Calculated properties

Crystal	Symmetry	Case	Method	Result	experimental value
spinel ZnAl2S4	-	H interstitial defect (H_{i})	r2SCAN, against HSE06's band edges	H_i donor level below the CBM 1.13 eV; acceptor ionization energy 2.30 eV; deepest defect level measured from the nearest band edge 1.13 eV	-
Bi1 Br1 Cd1 O2	No. 63	-	hybrid DFT (HSE06)	calculated bandgap energy 2.89 eV	Bi1 Br1 Cd1 O2 (alloy, I4/mmm): band gap = 2.76 eV (nanostructure, diffuse reflectance)
La4Cu2S3	P-3m1	-	DFT-PBE	formation enthalpy -1.49 eV atom⁻¹	-
LuRh3B	Pm-3m	(111) surface	DFT-PBE	surface energy per unit area 2.13 J/m2	-
RhInSn	I4/mmm	-	DFT (r2SCAN)	formation enthalpy -0.42 eV atom⁻¹	-
Al1 Mo2 O8 Rb1	No. 164	-	PBE0	calculated smallest direct band-gap energy E_g,dir 6.37 eV; D_calc 3.48 g/cc	-
HfPd3	Pm-3m	-	DFT (r2SCAN)	formation enthalpy -0.88 eV atom⁻¹	HfPd3 (P63/mmc): formation enthalpy = -354 kJ/mol (powder, direct synthesis calorimetry)
Ba2 Fe1 O6 Ti1	No. 123	neutral vacancy on the O sublattice (V_{O}), oxygen-rich environment	r2SCAN+U	energy of formation 0.08 eV	-